First-principles data

Calculations on Cd2Ag3 (Immm, No. 71) (uniaxial strain ε = -4.5% along [001]) with r2SCAN meta-GGA yield a lowest optical phonon frequency at Γ (imaginary shown as negative) of 39.52 1/cm. With DFT (PBEsol), we obtain for Bi2OS2 (Ibam, No. 72) (applied [100]–[001] shear of +1.5%) a calculated energy band gap of 1.20 eV. Experiment gives Bi2OS2 (P4/nmm) an optical gap of 0.99 eV (from a Tauc plot that assumes a direct transition, at an unstated temperature, by diffuse reflectance, on a powder). With DFT (PBEsol), we obtain for Cu3In2FeS6 (C2) (remark: not the ground state; doubtful) an enthalpy of mixing ΔH_mix from the P-4m2 end members CuInS2 and CuFeS2 of 5.516 meV per atom. With r2SCAN meta-GGA, we obtain for Al3Si (Pm-3m, No. 221) (remark: doubtful) a DOS near E_F (about ±0.2 eV) of 0.409 states/eV per atom and a mean Fermi velocity ⟨v_F⟩ of 10.39 10⁵ m/s. With M11, we obtain for KCdP (P-6m2, No. 187) a calculated min. direct gap of 4.976 eV. With DFT (PBEsol), we obtain for In2Al2S2TeSe (Pm, No. 6) a hole conductivity effective mass (directional harmonic mean) of 0.461 mₑ, an isotropic shear modulus μ (Hill approximation) of 19.06 GPa, a VRH Young's modulus of 46.24 GPa, a max. Γ phonon freq. (computed cell) of 431.1 1/cm, a polycrystalline Poisson's ratio ν (Hill average) of 0.213 and a polycrystalline P-wave velocity of 3.298 km s⁻¹. Calculations on ZrTaB4 (Immm, No. 71) with r2SCAN meta-GGA yield a D_calc of 9.054 g/cc, a mean NN distance of 2.026 Å, an a of 3.130 Å, a lattice constant b of 5.409 Å, a c-axis length of 6.834 Å and an avg. NN distance at the Ta site (12 neighbors) of 2.484 Å. With r2SCANh, we obtain for SnGeSe4 (C2, No. 5) (uniaxial strain ε = -3% along [100]) a cell volume per atom of 29.7 Å^3/atom.